First-principles data

r2SCAN with spin-orbit coupling predicts that MoF3 (R-3c) has a canting angle of 3.29 ° and a weak moment per magnetic atom of 0.162 μB. r2SCAN predicts that AuGa2 (Fm-3m) has a shear modulus of 19 GPa and a Young's modulus of 53 GPa. r2SCAN predicts that NbIrSi (Pnma) has a bulk modulus of 263 GPa. PBE predicts that Si7C (I-42m) has a volume of 17.4 Å³ per atom. r2SCAN gives LaCuS₂ (P2₁/c) (gap: HSE06, wavelength: 589, thickness: 500) a calculated Kane energy of the transition across the least direct gap of 0.98 eV. r2SCAN gives NaAuTe₂O₈ (C2/m) a density of 5.93 g/cm³, an energy above competing phases of 54 meV/atom and a cohesive energy of 3.57 eV/atom. r2SCAN+U gives Rb₃U₄O₁₃ (Cmcm) a largest atomic moment of 0.90 μB, a magnetisation of 0.04 T and a lead of parallel spins over the best other order of 413 meV per magnetic atom. r2SCAN+D4 predicts that germanium tetrachloride (I4̄3m) has a calculated band gap of 4.72 eV. r2SCAN predicts that LiFeF₄ (P1̄) has a largest atomic moment of 3.98 μB, a magnetisation of 0.29 T and a lead of parallel spins over the best other order of -101 meV per magnetic atom. HSE06+D3 gives KBiSc₂Se₆ (Cm) a calculated band gap of 1.84 eV. r2SCAN gives La₂CrReO₈ (P1̄) a largest atomic moment of 2.24 μB, a magnetisation of 0.00 T and a lead of parallel spins over the best other order of -26.4 meV per magnetic atom. PBE predicts that NdPt₃B (P4mm) has a density of 14.73 g/cm³, an energy above competing phases of -30 meV/atom and a states at Fermi level of 0.13 per eV per atom. r2SCAN+rVV10 gives LaBeSiSb (P4/nmm) a net magnetic moment of 0.00 μB per atom. r2SCAN+U predicts that kieserite-type CoSO₄·H₂O has a formation energy of -1.43 eV per atom. In experiments on it, the formation enthalpy is -1199 kJ/mol for CoH2SO5, or -1.381 eV/atom (298.15 K, compiled experimental value). r2SCAN gives Th₂N₂S (P3̄m1) a volume of 19.4 Å³ per atom. r2SCAN+rVV10 gives Ti₂ClF₅ (Amm2) a density of 2.69 g/cm³, an energy above competing phases of 63 meV/atom and a cohesive energy of 5.28 eV/atom. r2SCAN predicts that Na₃BiO₄ (P2/c) has a density of 5.48 g/cm³, an energy above competing phases of -74 meV/atom and a cohesive energy of 3.64 eV/atom. r2SCAN+rVV10 predicts that K2PbCuCl6 (P21/c) has a spin polarisation of a current along its best direction of 0.0 %, a largest altermagnetic splitting of 0.00 eV, a mean altermagnetic splitting of 0.000 eV and a lead of the best altermagnetic order over the best other of -0.9 meV per magnetic atom. r2SCAN predicts that ScHfTi (Pmmn) has a largest atomic moment of 0.77 μB, a magnetisation of 0.00 T, a size of the spin polarisation at Fermi level of 0.0 % and a lead of parallel spins over the best other order of -3 meV per magnetic atom. PBE predicts that Ag2BaSnS4 (I222) has a density of 4.77 g/cm³, an energy above competing phases of -43 meV/atom and a cohesive energy of 3.58 eV/atom. In the lab, it shows a density of 4.99 g/cm³ (orthorhombic, single crystal, X-ray density). r2SCAN+D4 predicts that LiY₃Br₄ (P2₁/m) has a volume of 26.7 Å³ per atom. a calculation of effective masses (r2SCAN on HSE06's structure, without spin-orbit coupling) gives KCrBr3 (Pnma) a mean hole mass of 4.35 mₑ, a hole mass in the lightest direction of 3.44 mₑ, a hole mass in the heaviest direction of 5.28 mₑ, a density-of-states mass of the holes of 4.39 mₑ, a holes' distance to the next band at their edge of 0.17 eV and a holes' least distance to the next band, among the states near their edge of 0.00 eV. r2SCAN gives monoclinic silver antimony sulfide (C2/c) a calculated band gap of 1.59 eV. Measurements on AgSbS2 (C2/c) find a band gap of 1.7 eV (miargyrite). r2SCAN gives Ho₆Hf₂N₇ (Fm3̄m) a volume of 14.4 Å³ per atom.